Calculated properties

At the PBEsol level, the Sc-Hf-Ir-Pd compound ScHfIrPd (F-43m) shows a bulk resistivity at room temperature of 24 μΩ·cm. At the PBEsol level, the Mg-Ag-Zn compound MgAg2Zn (P4/mmm) shows a bulk resistivity at room temperature of 5 μΩ·cm. According to PBEsol, the Zn-Cu-Ga-Al compound ZnCuGaAl (Cmme) has a bulk resistivity at room temperature of 7 μΩ·cm. According to PBEsol, MgTiZn2 (Fm-3m) (remark: doubtful: two programs disagree under PBEsol) has a bulk resistivity at room temperature of 16 μΩ·cm. According to r2SCAN, alpha-diplatinum silicide (uniaxially strained by -2% along [001]) has a bulk resistivity at room temperature of 5 μΩ·cm. In the lab, Pt2Si (I4/mmm) shows a resistivity of 35.2 μΩ cm (film, 295 K, four-point probe). According to r2SCAN, TiNi3In2 (P4/mmm) has a bulk resistivity at room temperature of 23 μΩ·cm. At the r2SCAN level, Pd4Au3Al (I4/mmm) shows a bulk resistivity at room temperature of 7 μΩ·cm. According to r2SCAN, germanium monoarsenide (I4mm) has a bulk resistivity at room temperature of 9 μΩ·cm. According to r2SCAN, NiCo2SiGe (P-6m2) (3 GPa) has a bulk resistivity at room temperature of 17 μΩ·cm. According to r2SCAN, the Au-Ag-Zn compound AuAg2Zn (I4/mmm) has a bulk resistivity at room temperature of 6 μΩ·cm. According to r2SCAN, La2PSe (P4/mmm) (on the lattice of La2AsSe) has a bulk resistivity at room temperature of 22 μΩ·cm. At the PBEsol level, Zr3Ti3Ga2P (zirconium titanium gallium phosphide) (P-62m) shows a bulk resistivity at room temperature of 43 μΩ·cm. According to r2SCAN, La2Rh3Ge (lanthanum rhodium germanide) (R-3m) (using the Y2Rh3Ge cell parameters) has a bulk resistivity at room temperature of 24 μΩ·cm. At the PBEsol level, the Ta-Nb-Mo compound TaNbMo6 (Amm2) shows a bulk resistivity at room temperature of 5 μΩ·cm. At the PBEsol level, ZrMo3B4 (zirconium molybdenum boride) (Pmm2) shows a bulk resistivity at room temperature of 23 μΩ·cm. At the r2SCAN level, the Hf-W compound HfW (P21/m) shows a bulk resistivity at room temperature of 30 μΩ·cm.